{"compound": "ordered Al0.5Ga1.5O3", "space_group": "R3", "system": "biaxial ε_∥ = -1%, (0001) plane", "method": "r²SCAN", "theoretical smallest direct gap [eV]": 4.045, "experimental value": "Al0.5Ga1.5O3 (alloy, monoclinic beta, C2/m): band gap = 5.15 eV (film, XPS energy loss onset)"}
{"compound": "MgGeO2", "space_group": "Cmc21", "method": "PBE0@PBE", "theoretical smallest direct gap [eV]": 4.005}
{"compound": "BaCaHf2O6", "space_group": "P4/mmm", "system": "10 GPa", "method": "LDA", "theoretical smallest direct gap [eV]": 3.768}
{"compound": "hexagonal BN", "system": "uniaxial strain ∥ [1-100]: -1.6%", "method": "LDA", "remark": "doubtful: the k-points may have missed a band edge, or a crossing of bands", "theoretical smallest direct gap [eV]": 3.474, "experimental value": "BN (hexagonal (h-BN), P63/mmc): smallest direct gap = 6.4 eV (film, 300 K, photocurrent spectroscopy)"}
{"compound": "Sb4S4BrI3", "space_group": "Pm", "method": "HSE06@PBE", "remark": "doubtful: the step to a band edge, which was taken from another method's bands, may not hold here", "theoretical smallest direct gap [eV]": 2.235}
{"compound": "ordered Ge0.5Si0.5O2", "space_group": "C2", "method": "PBE+D3(BJ)", "theoretical smallest direct gap [eV]": 4.186}
{"compound": "CdZn5S5Se", "space_group": "P3m1", "system": "biaxial ε_∥ = +1%, (11-20) plane", "method": "HSE06@PBE", "theoretical smallest direct gap [eV]": 2.077}
{"compound": "Ge3Si3N8", "space_group": "P-6", "system": "+1% uniaxial strain along [0001]", "method": "HSE06@PBE", "theoretical smallest direct gap [eV]": 4.331}